Calculated properties

Compound, Symmetry, System, Functional, Remark, Result, experiment
simple cubic Bi, -, -, LDA, -, volume per atom 33 Å3/atom, Bi (R-3m): volume = 35.39 Å³/atom (diffraction)
β-Sn3N4, -, -1.5% uniaxial strain along [0001], PBE0@PBE, -, calculated Eg (direct) 1.977 eV, "unstrained Sn3N4 (γ, spinel, Fd-3m): band gap = 1.6 eV (direct, approximate)"
HfSi3O8, P2/m, -, TASK, -, calculated Eg (direct) 3.042 eV, -
AlSb, -, -, rSCAN, without LO-TO splitting, highest Γ-point phonon frequency 315 cm⁻¹, highest zone-centre phonon = 319 cm⁻¹ (infrared reststrahlen reflectivity)
hexagonal BN, -, "+3% biaxial strain in the (0001) plane, other dimensions held", rev-vdW-DF2, -, strain energy 49.88 meV/atom; direction-averaged in-plane stress σip (positive for tension) 27.80 GPa, -
Ba2PbTiO6, Pmm2, "-3.6% uniaxial strain along [100], other dimensions held", revTPSS, doubtful, directional harmonic mean hole mass ⟨1/mh*⟩⁻¹ 2.069 m0, -
Al2B4N5P, P3m1, -, LDA, -, me* 0.19 m0, -
Ag2Ni2O3, P212121, -, PBE+U, -, largest local magnetic moment (spin contribution) 1.770 μB, -
B2AlAsSb2, P3m1, -, r²SCAN, -, me* 0.33 m0, -
W3NbS8, P-6m2, -, LDA, doubtful: it includes the strain energy of another functional's geometry, formation energy from the elements -1.2 eV per atom, -
SnMgO2, P4mm, -, rev-vdW-DF2, -, volume per atom 18 Å3/atom, -
ordered Mg0.5Cd0.5Ag, Fm-3m, -, r2SCAN+rVV10, -, DOS within ~0.2 eV of EF 0.254 states/eV per atom; average Fermi velocity 14.29 10⁵ m/s, -
rock-salt KCl, Fm-3m, -, GW (G0W0@PBE), -, calculated Eg (direct) 8.118 eV, band gap = 8.7 eV
ordered Sn0.2Si0.8C, R3m, at 9 GPa, PET-MAD-S 1.6 (machine-learned potential), without LO-TO splitting, highest Γ-point phonon frequency 968 cm⁻¹, -
AgInOS, P3m1, at 4 GPa, PBE, -, volume change -5.208 %, -
Gd7Ni5In6Ge3, P-6, -, PBE+U, -, largest local magnetic moment (spin contribution) 6.940 μB, -
Pb2TiSnO6, Fm-3m, +2% uniaxial strain along [001], CHGNet 0.3.0 (machine-learned potential), -, volume per atom 13 Å3/atom, -
ordered WSe1.5Te0.5, -, sheet, PBEsol, doubtful, ionisation energy 4.8 eV, -
CsRbSCl6, P4/nmm, -, PET-MAD-S 1.6 (machine-learned potential), -, incompressibility 13 GPa, -
Ni3Al, Fm-3m, at 12 GPa, LAK, -, DOS within ~0.2 eV of EF 0.628 states/eV per atom; average Fermi velocity 3.297 10⁵ m/s, -
HgZnSe2, P3m1, -2.4% uniaxial strain along [1-100], PBEsol, -, unit-cell edge length a 4.081 Å; c lattice constant 20.69 Å; density ρ 6.956 g/cc; nearest-neighbor distance averaged over all atoms 2.501 Å; shortest center-to-vertex distance in the Zn coordination polyhedron 2.426 Å; longest Zn bond length in the first coordination shell 2.501 Å, -
fluorite CdF2, Fm-3m, -, PW91, -, calculated Eg (direct) 3.416 eV, smallest direct gap = 8.4 eV
B11 TiAg, P4/nmm, "+2.25% uniaxial strain along [001], other dimensions held", PBEsol, -, nearest-neighbor distance averaged over all atoms 2.831 Å; shortest center-to-vertex distance in the Ti coordination polyhedron 2.785 Å; longest Ti bond length in the first coordination shell 2.931 Å, -
Ge, Cmcm, -, PBEsol, -, volume per atom 25 Å3/atom, "Ge (Fd-3m): volume = 22.63 Å³/atom (298 K, diffraction)"
SrZn2P2, P-3m1, -, PBEsol, -, volume per atom 20 Å3/atom, -
Sn2WMoS8, Pmm2, -, PBE+D3(BJ), -, calculated energy gap 0.0 eV, -
CsMn2P2, I4/mmm, -1.5% biaxial strain in the (110) plane, PET-OMat-S (machine-learned potential), -, volume per atom 21 Å3/atom, unstrained CsMn2P2 (I4/mmm): volume = 23.87 Å³/atom (diffraction)
GaAs, -, -1.5% biaxial strain in the (001) plane, PBE, -, strain energy 3.646 meV/atom; direction-averaged in-plane stress σip (positive for tension) -1.668 GPa, -
MgBe4SSe4, Imm2, -, r2SCANh, -, calculated energy gap 3.5 eV, -
alpha-As, -, -, PBE, -, density ρ 5.510 g/cc; nearest-neighbor distance averaged over all atoms 2.555 Å; unit-cell edge length a 3.818 Å; c lattice constant 10.73 Å; mean bond length between the As site and its 6 nearest neighbours 2.865 Å, "density = 5.72 g/cm³ (grey metallic (rhombohedral)), a = 3.762, c = 10.542 Å (diffraction)"
HfSiC2, P3m1, -, PBEsol, -, formation energy from the elements -0.1 eV per atom, -
ordered Hf0.25Zr0.75O2, P-4m2, +1% biaxial strain in the (001) plane, PBEsol, -, strain energy 3.620 meV/atom; direction-averaged in-plane stress σip (positive for tension) 5.615 GPa, -